zinc oxide in F-43m (temperature: 300) was studied in DFT-r2SCAN, where its lattice thermal conductivity in its best direction at 300 K by the Boltzmann equation in r2SCAN equals 53.18 W/(m K), its mean lattice thermal conductivity with one isotope of each element at 300 K by the Boltzmann equation in r2SCAN equals 59.76 W/(m K), its share of the heat-carrying phonons' scattering that is by four-phonon collisions at 300 K by the Boltzmann equation in r2SCAN equals 13.5 %, its free path beyond which half of the heat is carried at 300 K by the Boltzmann equation in r2SCAN equals 122.6 nm, its lattice thermal conductivity along a at 300 K by the Boltzmann equation in r2SCAN equals 53.18 W/(m K) and its lattice thermal conductivity along b at 300 K by the Boltzmann equation in r2SCAN equals 53.18 W/(m K). Experiment gives ZnO (wurtzite, P63mc) a thermal conductivity of 60 W/(m K) (in the basal plane). Within DFT-r2SCAN, IrRe6W in P-6m2 is found to have a formation energy of -0.03 eV/atom. Ta5W2Mo2B2 in Cmmm (spin-orbit: if heavy) was studied in Ziman's formula (on r2SCAN's electron-phonon coupling, with PBEsol's spin-orbit correction), where its rise of the phonon-limited resistivity with temperature at 300 K in r2SCAN, with any correction for spin-orbit coupling equals 0.387 % per K. pyrochlore-type indium disilicate was studied in DFT-r2SCAN, where its formation energy equals -2.40 eV/atom. The (10-2) face of Nb3CuO8 in P2_1/c was studied in DFT-r2SCAN, where its surface energy equals 0.90 J/m2. The (100) face of NiFeSb6 in Pn-3 (treated as non-magnetic) was studied in DFT-r2SCAN, where its work function equals 4.59 eV. Within DFT-HSE06, CdNa2GeSe4 in I-4 is found to have a theoretical least direct gap of 2.50 eV and a theoretical band gap with spin-orbit coupling of 2.45 eV. Within r2SCAN+rVV10, NaMo3Tc3Te3Se5 in R3 is found to have a formation energy of -0.60 eV/atom. Within AMSET without the carriers' screening of phonons (r2SCAN's bands fitted to HSE06's, with spin-orbit coupling), half-Heusler BiNiY (temperature: 300, bands: hse06, carriers: holes, doping: 19) is found to have a mobility of holes at 300 K by AMSET of 732 cm²/(V s), a mobility of holes at 300 K by AMSET along the second-best axis of 732 cm²/(V s), a share of polar phonons in the pure crystal's scattering of holes at 300 K of 92 %, a rate at which polar phonons scatter holes in the pure crystal at 300 K of 7.2 per ps, a mobility with 10¹⁹ holes per cm³ at 300 K by AMSET of 385 cm²/(V s) and a conductivity with 10¹⁹ holes per cm³ at 300 K by AMSET of 624 S/cm. Experimentally, BiNiY (F-43m) has a hole mobility of 254.8 cm²/(V s) (polycrystal, 2.6e+19 carriers per cm³, 300 K, Hall mobility). Within DFT-r2SCAN, V3CrCoB4 in Cm is found to have a formation energy of -0.66 eV/atom. Within r2SCAN's bands fitted to HSE06's (with spin-orbit coupling), Sn2Zn2CdRb2Sb6 in I-42m (temperature: 600, bands: hse06, carriers: holes, doping: 19) is found to have a band gap of the bands used, in HSE06 with spin-orbit coupling of 0.77 eV. PtRh3Y3LaSbTe3 in Amm2 was studied in DFT-HSE06, where its theoretical band gap equals 0.83 eV. Within DFT-HSE06, ZnAg2GeTe4 in I-4 is found to have a theoretical band gap of 0.86 eV. CaSiAs2 in I-42d was studied in DFT-r2SCAN, where its density equals 3.75 g/cm³ and its cohesive energy equals 3.82 eV/atom. Within DFT-r2SCAN, the (0001) face of Al2Zn2Y3Si4As in R3m is found to have a surface energy of 0.97 J/m2. Within r2SCAN+rVV10, Te2Se in C2/m is found to have a shear modulus of 15 GPa and a Young's modulus of 41 GPa.